First-principles data

Tl2CdTiTe4 (space group I-42m, No. 121) was studied in PET-MAD-S 1.6 (machine-learned potential) (remark: without LO-TO splitting), where its highest phonon wavenumber at q = 0 (without LO–TO splitting) equals 266 cm-1.
LiGa2 (space group Fm-3m, No. 225) (same cell size and shape as AuGa2) was studied in PET-OMAD-S (machine-learned potential) (remark: without LO-TO splitting), where its highest phonon wavenumber at q = 0 (without LO–TO splitting) equals 357 cm-1.
Within GGA-PBE, HgZnSTe (space group Pmm2) (+0.8% biaxial strain in the (001) plane) (remark: without LO-TO splitting) is found to have a highest phonon wavenumber at q = 0 (without LO–TO splitting) of 221 cm-1.
ordered Si0.5Ge0.5 (space group Pmma, No. 51) (-1.2% (100) biaxial strain) was studied in GFN1-xTB (tight binding) (remark: without LO-TO splitting), where its highest phonon wavenumber at q = 0 (without LO–TO splitting) equals 440 cm-1. In the lab, Si0.5Ge0.5 (diamond-type random alloy, Fd-3m) shows a highest zone-centre phonon of 490 cm⁻¹ (film, 300 K, Raman scattering).
Within GFN1-xTB (tight binding), Al4P2AsSb (space group Pmm2, No. 25) (remark: without LO-TO splitting) is found to have a highest phonon wavenumber at q = 0 (without LO–TO splitting) of 409 cm-1.
ThO2 (space group I41/amd, No. 141) was studied in r2SCAN meta-GGA (remark: without LO-TO splitting), where its highest phonon wavenumber at q = 0 (without LO–TO splitting) equals 500 cm-1. In experiments on ThO2 (Fm-3m), the highest zone-centre phonon is 465.7 cm⁻¹ (Raman).
Within PBE+D3(BJ), zincblende CuCl (+1.5% (110) biaxial strain) (remark: without LO-TO splitting) is found to have a highest phonon wavenumber at q = 0 (without LO–TO splitting) of 169 cm-1. As measured, unstrained CuCl (F-43m) has a highest zone-centre phonon of 166 cm⁻¹ (4.2 K, inelastic neutron scattering).
Within MACE-MPA-0 (machine-learned potential), Fe7Co3Pd3Ni (space group P4mm) (remark: without LO-TO splitting) is found to have a highest phonon wavenumber at q = 0 (without LO–TO splitting) of 250 cm-1.